PBEsol predicts that Hf5GaSn3 (space group P63/mcm) (-1% uniaxial strain along [1-100]) has a mean density of states in a window of roughly ±0.4 eV centred on EF of 0.550 states/eV per atom, an E(ε) − E(0) of 1.340 meV per atom and a longitudinal stress in uniaxial tension (+) or compression (−) of -2.103 GPa.
PBE gives CsCl-type nickel monoaluminide a C44 of 118.0 GPa, a νH of 0.304, a vL (polycrystal) of 6.601 km s⁻¹, an aggregate shear-wave velocity VS of 3.503 km s⁻¹ and a Debye temperature ΘD from the average sound velocity of 507.8 K. Measurements on it find a C44 of 112 GPa (B2, single crystal, 298 K) and a Poisson's ratio of 0.318 (ultrasonic pulse-echo).
r2SCAN predicts that In2Al3Sb2As3 (space group R3m) (under 2 GPa pressure) (remark: doubtful: the gap is so narrow that the bands may be crossed or inverted) has a theoretical energy gap of 0.14 eV.
LAK predicts that α′-Ag3In (remark: doubtful) has a mean density of states in a window of roughly ±0.2 eV centred on EF of 0.316 states/eV per atom.
PBEsol gives hcp metallic rhodium (under 1.5 GPa pressure) a lowest zone-centre optic mode frequency (negative when imaginary) of 160.8 cm-1.
PBEsol predicts that Sn3C5Si4 (space group P3m1) has a cell volume per atom of 14.7 A^3/atom.
GFN1-xTB (tight binding) gives MoSSe (space group P-3m1) (-3% (0001) biaxial strain) (remark: doubtful: it relaxed to a cell whose proportions differ from the given one's by over 8%) a cell volume per atom of 18.1 A^3/atom.
GLLB-SC predicts that AlB3N4 (space group Pmm2) has a theoretical energy gap of 4.85 eV.
LDA predicts that TiSiC2 (space group R3m) (uniaxially strained by +2.4% along [0001]) has a theoretical energy gap of 1.17 eV.
PET-OMAD-S (machine-learned potential) gives Mg2SnSiN4 (space group I-4) a K0 of 147 GPa.
PBEsol predicts that wurtzite GaP (space group P63mc) (+1.5% biaxial strain in the (0001) plane) has a cell volume per atom of 20.6 A^3/atom. In experiments on unstrained GaP (F-43m), the volume is 20.24 Å³/atom (diffraction).
PBEsol gives FeNiB2 (space group Pmc21) (+0.75% biaxial strain in the (001) plane) a cell volume per atom of 7.7 A^3/atom.